r²SCAN+rVV10 run on ordered GaAl₀.₅In₀.₅NAs (P3m1, #156) finished: density of states within about 0.2 eV of the Fermi level = 0.173 states/eV per atom
r2SCAN meta-GGA run on cubic CdTe finished: bulk modulus = 40 GPa [lab value: bulk modulus = 42 GPa (cubic ZnS type, mean cation polyhedral modulus, equals crystal's by symmetry)]
DFT (PBEsol) run on LiCdPtSn intermetallic (F4̄3m, #216), cell parameters taken from LiMgPtSn finished: lowest optical phonon at the zone centre (negative if imaginary) = 128.0 cm⁻¹
DFT (PBE) run on olivine FeLiO₄P, -0.8% isotropic strain within the (100) plane (remark: not the ground state) finished: lattice constant a = 10.49 Å, lattice constant b = 5.987 Å, lattice constant c = 4.695 Å, density = 3.553 g/cm³, mean distance to the nearest neighbour = 1.700 Å, shortest distance from Fe to its first shell of neighbours = 2.047 Å [lab value: FeLiO4P (Pnma): a = 10.332, b = 6.01, c = 4.692 Å (diffraction, on the paper's own axes); unstrained FeLiO4P (olivine, Pnma): density = 3.6 g/cm³ (theoretical density)]
DFT (PBE) run on GdN (Fm-3m), -0.5% biaxial strain in the (110) plane finished: lowest optical phonon at the zone centre (negative if imaginary) = 122.7 cm⁻¹
HSE06@PBE run on O₆SbSr₂Y (Fm3̄m, #225) finished: computed smallest direct gap = 5.524 eV
LAK run on titanium molybdenum nitride TiMoN₂ (P3̄m1, #164), at p = 15 GPa (remark: doubtful) finished: mean Fermi velocity = 3.809 10⁵ m/s
DFT (PBEsol) run on zirconium tungsten nitride Zr₂W₃N₅ (I4/mmm, #139) finished: density of states within about 0.2 eV of the Fermi level = 0.550 states/eV per atom
DFT (PBE) run on lanthanum zinc silicide LaZn₃Si₂ (P6/mmm, #191) finished: formation energy = -0.18 eV/atom
DFT (PBEsol) run on B11 CuTi finished: density of states at the Fermi level = 0.619 states/eV per atom, mean Fermi velocity = 3.908 10⁵ m/s
PET-OMat-S (machine-learned potential) run on lanthanum vanadium aluminum oxide La₂VAlO₆ (P4/mmm, #123) finished: volume = 11.8 Å³/atom
PBE+D2 run on Nb₂O₃Se (P3m1, #156) finished: density of states within about 0.2 eV of the Fermi level = 1.014 states/eV per atom
MACE-MPA-0 (machine-learned potential) run on TaRuIrCo (Pmmm) finished: shear modulus (Hill average) = 145.4 GPa, Young's modulus (Hill average) = 375.2 GPa, Poisson's ratio (Hill average) = 0.290, longitudinal speed of sound in a polycrystal = 5.601 km/s, transverse speed of sound in a polycrystal = 3.045 km/s, elastic Debye temperature = 418.5 K
CHGNet 0.3.0+D3(BJ) (machine-learned potential) run on LiInPCl (R3m), at 8 GPa (remark: without LO-TO splitting) finished: highest zone-center phonon = 341 cm-1
DFT (PBE) run on scandium sodium fluoride ScNaF₄ (R3̄m, #166), +2.4% [0001] uniaxial strain finished: mean transverse strain = -0.425 %
PET-OMat-S (machine-learned potential) run on C₃Ge₂Si₅ (R3m, #160) finished: formation energy = 0.15 eV/atom
PBEsol+D3(BJ) run on anatase O₂Ti, -1% isotropic strain within the (001) plane finished: volume = 11.1 Å³/atom [lab value: unstrained O2Ti (I41/amd): volume = 11.36 Å³/atom (diffraction)]
MS2 run on Ba3Pb2SnO9 (Cmmm), at 10 GPa (remark: doubtful) finished: density of states within about 0.4 eV of the Fermi level = 0.026 states/eV per atom
RPBE run on ordered Mg₀.₅Cd₀.₅Sn₀.₅Ge₀.₅O₃ (R3, #146), -1% [11̄00] uniaxial strain finished: computed band gap = 1.70 eV
r2SCAN meta-GGA run on ZrO2 (P42/nmc) finished: formation energy = -3.72 eV/atom [lab value: ZrO2 (monoclinic, P21/c): formation enthalpy = -3.737 eV/atom (298 K)]
DFT-LDA run on M'-O₄TaY (P2/c, #13) finished: volume = 11.7 Å³/atom [lab value: volume = 12.21 Å³/atom (diffraction)]
rev-vdW-DF2 run on mercury sulfide HgS (Cmcm, #63), cell parameters taken from PbS (remark: doubtful) finished: density of states within about 0.2 eV of the Fermi level = 0.180 states/eV per atom
DFT-LDA run on potassium sodium chloride KNa₂Cl₃ (Immm, #71), +3% [100] uniaxial strain finished: volume = 23.3 Å³/atom
PET-OMat-S (machine-learned potential) run on MnFeCo6 (P4/mmm) finished: formation energy = 0.04 eV/atom
HSE06 hybrid DFT run on BGa₂N₄Sc (P3m1, #156), cell parameters taken from ScAl₂BN₄ finished: computed smallest direct gap = 3.821 eV
DFT (PBEsol) run on hafnium molybdenum sulfide HfMoS₃ (P2₁/m, #11) finished: density of states within about 0.2 eV of the Fermi level = 0.273 states/eV per atom
DFT (PBE) run on cristobalite-type BO₄P, +1% axial strain along [100] at fixed cross-section finished: electron effective mass = 0.58 m_e
GLLB-SC run on ordered In₀.₅Ga₀.₅S₀.₅Se₀.₅, ultrathin sheet, biaxial strain ε_∥ = -1% finished: electron effective mass = 0.25 m_e
PET-MAD-S 1.6+D3(BJ) (machine-learned potential) run on ordered CdTe₀.₂₅S₀.₇₅ (P4̄3m, #215), +2.4% axial strain along [111] at fixed cross-section (remark: without LO-TO splitting) finished: highest zone-center phonon = 264 cm-1
HSE06 hybrid DFT run on lead tin selenide PbSnSe₂ (R3̄m, #166) finished: computed smallest direct gap = 0.356 eV
LAK run on strontium bismuth niobium oxide Sr₂BiNbO₆ (P4/mmm, #123) finished: volume = 15.7 Å³/atom
SevenNet-0 (machine-learned potential) run on MnFe₂Pt intermetallic (P3m1, #156) finished: formation energy = 0.11 eV/atom